revPBE predicts that tetragonal La10OSe14 (I4_1/acd) has an E_f of -2.1 eV atom⁻¹.
vdW-DF3-opt2 predicts that orthorhombic calcium chloride (Pnnm) has an E_f of -2.6 eV atom⁻¹. Measurements on CaCl2 (Pnnm) find a formation enthalpy of -795.8 kJ/mol (hydrophilite, 298.15 K).
r2SCAN0 gives vacancy-ordered double perovskite rubidium hexabromotellurate an E_f of -1.2 eV atom⁻¹.
SCAN gives trigonal Pb5Ge3O11 (lead germanate) (P3) an E_f of -1.5 eV atom⁻¹.
PBE+D3 gives tetragonal Ir2EuSi2 (I4/mmm) an E_f of -1.0 eV atom⁻¹.
hybrid DFT (HSE06) predicts that triclinic Pb2V2O11Se2 (P-1) has an E_f of -1.6 eV atom⁻¹.
B3LYP gives perovskite potassium trifluorozincate (Pm-3m) an E_f of -2.8 eV atom⁻¹.
PBE+D3 predicts that orthorhombic VCu2RbS4 (Ama2) has an E_f of -0.8 eV atom⁻¹.
vdW-DF2 gives monoclinic lanthanum dititanate an E_f of -3.7 eV atom⁻¹.
DFT-LDA gives cotunnite (PbCl2) (Pnma) an E_f of -1.3 eV atom⁻¹. When it is measured, the formation enthalpy is -359.4 kJ/mol (298 K).
PBE+U gives NiWO4 (P2/c) an E_f of -1.9 eV atom⁻¹. Experimentally, it has a formation enthalpy of -1128.4 kJ/mol (298 K).
HSE06, corrected for spin-orbit coupling gives PbSiO3 (P2/c) an E_f of -2.2 eV atom⁻¹. In the lab, it shows a formation enthalpy of -273.83 kcal/mol (alamosite).
r2SCAN+rVV10 gives α-potassium nitrate (Pnma) an E_f of -1.1 eV atom⁻¹. Measurements on it find a formation enthalpy of -117.76 kcal/mol, or -1.0213 eV/atom (niter, 298 K).
vdW-DF3-opt2 gives monoclinic ZnNa2Ge2S6 (Cc) an E_f of -0.7 eV atom⁻¹.
B3LYP predicts that Cs2KMnF6 (Fm-3m) has an E_f of -3.0 eV atom⁻¹.
DFT (r2SCAN) gives Cu3Au-type Rh3Hf an E_f of -0.8 eV atom⁻¹.
r2SCANh predicts that orthorhombic iron diselenide has an E_f of -0.2 eV atom⁻¹. As measured, it has a formation enthalpy of -109 kJ/mol, or -0.376 eV per atom (give or take 0.052, at 298 K).
DFT (r2SCAN) gives monoclinic SnCs2P2Se6 (P2_1/c) an E_f of -0.7 eV atom⁻¹.
revTPSS gives Sr-åkermanite (strontium magnesium disilicate) (P-42_1m) an E_f of -3.0 eV atom⁻¹. Measurements on it find a formation enthalpy of -921.74 kcal/mol, or -3.3309 eV/atom (298 K).
PBE0 gives hexagonal WB4 (tungsten tetraboride) (P6_3/mmc) an E_f of -0.2 eV atom⁻¹.
B3LYP predicts that tetragonal pentamolybdenum trisilicide has an E_f of -0.2 eV atom⁻¹. When it is measured, the formation enthalpy is -0.4016 eV/atom (tetragonal, 298 K).
RPBE predicts that orthorhombic AuLa (Pnma) has an E_f of -0.8 eV atom⁻¹.
hybrid DFT (HSE06) gives tetragonal ZrSiS (zirconium silicon sulfide) (P4/nmm) an E_f of -1.4 eV atom⁻¹.
r2SCAN+rVV10 gives 211 MAX phase AlTa2C an E_f of -0.6 eV atom⁻¹.